W4S3Se5 (P3m1), -1% biaxial strain in the (0001) plane | r2SCAN+D3(BJ) | volume: 19.2 Å³ per atom
spinel Co₃S₄, ε_biax = +1.5% in the (001) plane | MACE-MPA-0 (machine-learned potential) | volume: 14.5 Å³ per atom; vs lab value: unstrained Co3S4 (Fd-3m): volume = 14.84 Å³/atom (diffraction)
MoGeO₄ (Cmmm) | PBE | volume: 10.6 Å³ per atom
cubic GeTe | r²SCAN | volume: 26.6 Å³ per atom; vs lab value: volume = 27.16 Å³/atom (diffraction)
AlGa2N3 (Fmm2) | r2SCAN+rVV10 | volume: 12.4 Å³ per atom
Pb₂ZrTiO₆ (P4mm) | LDA | volume: 13.1 Å³ per atom
Rb (Im-3m) | PBEsol | volume: 86.5 Å³ per atom; vs lab value: volume = 88.70 Å³/atom (90 K, diffraction)
ZrNbTi₂Si₄ (Pmm2) | r²SCAN | volume: 16.0 Å³ per atom
AlB5N6 (R32), -1% biaxial strain in the (0001) plane | GFN1-xTB (tight binding) | volume: 10.1 Å³ per atom
InGaGe (P63/mmc) | PET-OMat-S (machine-learned potential) (remark: doubtful: it relaxed to a cell whose proportions differ from the given one's by over 8%) | volume: 24.9 Å³ per atom
Li₂Ge₂O₅ (Ccc2) | PBEsol | volume: 12.6 Å³ per atom
HfTi3O8 (P2/m) | SevenNet-l3i5 (machine-learned potential) | volume: 11.2 Å³ per atom
Pb3Co2Ge4O14 (P1) | PBE+U | volume: 14.1 Å³ per atom
MoAl₁₂ (Im3̄) | PBEsol | volume: 16.5 Å³ per atom
Sc4GaN5 (R-3m) | PBEsol | volume: 10.8 Å³ per atom
Ga2Al2Se3S (P3m1), at 1.5 GPa | LDA | volume: 22.0 Å³ per atom
Zn₃S₂Se (P3m1) | PBEsol | volume: 20.3 Å³ per atom
In2Ga2AsSb3 (Cm), +1% biaxial strain in the (001) plane | PBEsol | volume: 30.2 Å³ per atom
Sc2InGaO6 (Cm) | PBE | volume: 12.5 Å³ per atom
Sn₇Si₅ (P3m1) | PBE | volume: 29.4 Å³ per atom
WCu₅ (P6₃22) | PET-MAD-S 1.6 (machine-learned potential) | volume: 12.3 Å³ per atom
CdGeAs₂ (Aem2), ε_biax = +0.8% in the (100) plane | PET-MAD-S 1.6 (machine-learned potential) | volume: 25.7 Å³ per atom
PtZnGa₂ (P3̄m1) | r²SCAN | volume: 17.4 Å³ per atom
LaYAl₂O₆ (Imm2) | PBEsol | volume: 10.5 Å³ per atom